Computed values

[GGA-PBE] NaSr₂LaTi₄O₁₂ [#111]: cell volume per atom = 12.0 A^3/atom
[SevenNet-l3i5 (machine-learned potential)] WGe₂ [#139]: cell volume per atom = 15.4 A^3/atom
[r²SCAN] HfMoN2O2 [C2/m]: cell volume per atom = 13.8 A^3/atom
[MACE-MPA-0 (machine-learned potential)] MnZn [#221]: cell volume per atom = 13.7 A^3/atom [experiment: volume = 14.47 Å³/atom (diffraction)]